Computed values

DFT (PBE) gives orthorhombic MgAl2ZrO6 (space group Pmma, #51) (Pmma-ordered, unlike-pair fraction 67%) (remark: doubtful: it includes the strain energy of another functional's geometry) an energy relative to the Imm2 order of -0.134 meV/atom.
DFT (PBEsol) predicts that W2Mo5CrN8 (space group Pm) (-1% uniaxial strain along [010]) has a volume of 9.6 Å³/atom.
DFT (PBEsol) predicts that rhombohedral Na2TaNbO6 (space group R3, #146) has a mean electron effective mass of 0.61 m_e.
DFT-LDA predicts that GeMoCSn (space group R3m) has a density of states within about 0.2 eV of the Fermi level of 0.793 states/eV per atom and a mean Fermi velocity of 4.097 10⁵ m/s.
r2SCAN+rVV10 gives trigonal NbW2S6 (space group P-3m1, #164) (external pressure of 3 GPa) a lattice constant a of 3.253 Å, a lattice constant c of 17.17 Å, a density of 6.891 g/cm³, a mean distance to the nearest neighbour of 2.427 Å and a mean distance from the W site to its 6 nearest neighbours of 2.416 Å.
DFT-LDA gives tetragonal BiRuO3 (space group P4mm, #99) a calculated band gap of 0.00 eV.
WC predicts that orthorhombic BaCaTi2O6 (space group Amm2, #38) (at the lattice parameters of BaSrTi2O6) (remark: doubtful) has a hole mass (harmonic mean over directions) of 1.233 m_e.
PET-OMat-S (machine-learned potential) predicts that orthorhombic Zr2TiTaSi4 (space group Pmm2, #25) has a volume of 16.9 Å³/atom.
mBJ gives BiSbO4 (space group Cmmm) a hole mass (harmonic mean over directions) of 0.822 m_e.
PET-MAD-S 1.6 (machine-learned potential) predicts that rhombohedral MgGeN2 (space group R-3m, #166) (remark: without LO-TO splitting) has a highest zone-center phonon frequency of 734 cm-1.
HSE06@PBE predicts that monoclinic GeSi11 (space group Cm, #8) has a calculated band gap of 1.14 eV.
DFT (PBE) gives orthorhombic SrErMn10 (space group Pmmm, #47) a formation energy of 0.24 eV/atom.
DFT (PBE) gives FeSi-type RuSi (space group P213) (at 4.5 GPa) a volume of 13.0 Å³/atom.
PET-MAD-S 1.6 (machine-learned potential) gives cubic InB3Sb4 (space group P-43m, #215) a shear modulus (Hill average) of 44.82 GPa, a Young's modulus (Hill average) of 113.0 GPa, an elastic constant C11 of 125.3 GPa, an elastic constant C12 of 55.16 GPa, an elastic constant C44 of 52.80 GPa and a Poisson's ratio (Hill average) of 0.260.
PBE+D3(BJ) gives hexagonal MoReS2Se2 (space group P-6m2, #187) (biaxially strained by -1.6% in the (0001) plane) a lattice constant a of 3.102 Å, a lattice constant c of 12.68 Å, a density of 7.925 g/cm³, a mean distance to the nearest neighbour of 2.464 Å, a shortest distance from Se to its first shell of neighbours of 2.536 Å and a longest distance from Se to its first shell of neighbours of 2.536 Å.
DFT-LDA gives fcc La a density of states within about 0.2 eV of the Fermi level of 1.721 states/eV per atom, a mean Fermi velocity of 4.878 10⁵ m/s, a shear modulus (Hill average) of 18.96 GPa, a Young's modulus (Hill average) of 46.75 GPa, an elastic constant C11 of 46.44 GPa and an elastic constant C12 of 20.50 GPa. In the lab, La (Fm-3m) shows a C11 of 34.5 GPa (fcc, single crystal, 298 K, metastable fcc phase) and a C12 of 20.4 GPa (fcc, single crystal, 298 K, metastable fcc phase). In the lab, La (dhcp, P63/mmc) shows a shear modulus of 14.9 GPa. In the lab, La (hcp, P63/mmc) shows a Young's modulus of 38.4 GPa.
DFT (PBE) predicts that orthorhombic TaNbP2 (space group Imm2, #44) (applied [010]–[001] shear of +1.5%) has a mean distance to the nearest neighbour of 2.531 Å, a shortest distance from Ta to its first shell of neighbours of 2.524 Å and a longest distance from Ta to its first shell of neighbours of 2.550 Å.
r2SCAN meta-GGA predicts that monoclinic CoPdNi2Si8 (space group Cm, #8) (external pressure of 3 GPa) has a longest distance from Si to its first shell of neighbours of 2.928 Å and a change in volume of -1.728 %.
DFT-LDA gives rhombohedral CuGaO2 (space group R3m, #160) (biaxially strained by -1.2% in the (10-10) plane) a lattice constant c of 15.16 Å, a density of 6.078 g/cm³, a mean distance to the nearest neighbour of 1.871 Å, a shortest distance from Ga to its first shell of neighbours of 1.824 Å and a longest distance from Ga to its first shell of neighbours of 1.937 Å. In experiments on unstrained CuGaO2 (R-3m), the density is 6.034 g/cm³ (X-ray).
DFT (PBEsol) gives tetragonal NbAgSi2 (space group P4/nmm, #129) a density of 7.000 g/cm³, a mean distance to the nearest neighbour of 2.623 Å, a lattice constant a of 3.656 Å, a lattice constant c of 9.120 Å and a mean distance from the Nb site to its 8 nearest neighbours of 2.672 Å.
r2SCAN meta-GGA predicts that rhombohedral Al5PAs4 (space group R3m, #160) has a density of 3.456 g/cm³, a mean distance to the nearest neighbour of 2.429 Å, a lattice constant a of 3.984 Å, a lattice constant c of 48.81 Å and a mean distance from the Al site to its 4 nearest neighbours of 2.440 Å.
DFT (PBEsol) predicts that hexagonal RhCo3 (space group P-6m2, #187) has a volume of 11.3 Å³/atom.
MACE-MPA-0 (machine-learned potential) predicts that tetragonal MnFePb4 (space group I422, #97) has a shear modulus (Hill average) of 19.31 GPa, a Young's modulus (Hill average) of 51.70 GPa, an elastic constant C11 of 82.68 GPa, an elastic constant C12 of 39.11 GPa, an elastic constant C13 of 40.41 GPa and an elastic constant C33 of 75.57 GPa.
DFT (PBE) gives monoclinic GeSi5N8 (space group Pm, #6) a hole mass (harmonic mean over directions) of 1.112 m_e.
CHGNet 0.3.0 (machine-learned potential) gives tetragonal Mn3Sn (space group I4/mmm, #139) (biaxially strained by +1.2% in the (001) plane) (remark: doubtful: it relaxed to a cell whose proportions differ from the given one's by over 8%) an energy relative to the unstrained cell of -0.687 meV/atom and a mean in-plane stress, positive in tension of 0.609 GPa.
r2SCAN meta-GGA gives LaPdAl3 (space group I4mm) a lowest optical phonon at the zone centre (negative if imaginary) of 92.44 cm⁻¹.
DFT (PBE) gives tetragonal Mg4SeTe3 (space group P4mm, #99) (remark: doubtful: it includes the strain energy of another functional's geometry) a formation energy of -0.86 eV/atom.
r2SCAN meta-GGA predicts that rutile TiO2 (space group P42/mnm) has a calculated band gap of 2.20 eV. As measured, it has a band gap of 3.1 eV (rutile, bulk).
DFT (PBE) predicts that tetragonal Hf3ZrO8 (space group P-4m2, #115) (biaxially strained by -2% in the (100) plane) has a mean electron effective mass of 0.97 m_e.
PET-MAD-S 1.6 (machine-learned potential) gives trigonal ScAl2BAs4 (space group P3m1, #156) a lowest optical phonon at the zone centre (negative if imaginary) of 11.07 cm⁻¹.
DFT (PBEsol) predicts that Y3AlO6 (space group R3) (-3.6% uniaxial strain along [11-20]) has a mean electron effective mass of 0.54 m_e.
GW (G₀W₀@LDA) predicts that rock salt PbTe has a calculated band gap of 1.01 eV. When it is measured, the band gap is 0.19 eV (rock salt, 4 K, earlier experiment).